First-principles data

## orthorhombic WMo2Si6 (tungsten molybdenum silicide) (space group C222, no. 21), -4.5% uniaxial strain along [010]
PBE results
average volume per atom: 13 Å³/atom

## LiAgF2 (space group P63/mmc)
PBEsol results
average volume per atom: 11 Å³/atom

## orthorhombic AlAsIn2P2 (space group Imm2, no. 44), -1% uniaxial strain along [010]
PBE results
average volume per atom: 25 Å³/atom

## SmLa3Ni4Si4 (space group P4mm)
PBE results
average volume per atom: 20 Å³/atom

## rhombohedral Cd3Hg2S3Se2 (space group R3m, no. 160)
PBEsol+D3 results
average volume per atom: 25 Å³/atom

## hexagonal InNbC2 (indium niobium carbide) (space group P6_3mc, no. 186)
PET-OMat-S+D3(BJ) (machine-learned potential) results
average volume per atom: 15 Å³/atom

## rock-salt SiC (space group Fm-3m), +2% biaxial strain in the (001) plane
PBEsol results
average volume per atom: 8 Å³/atom
expt.: unstrained SiC (R3m): volume = 10.34 Å³/atom (diffraction)

## monoclinic FLi2MnO2 (space group Cc, no. 9), -1% biaxial strain in the (001) plane
CHGNet 0.3.0 (machine-learned potential) results
average volume per atom: 9 Å³/atom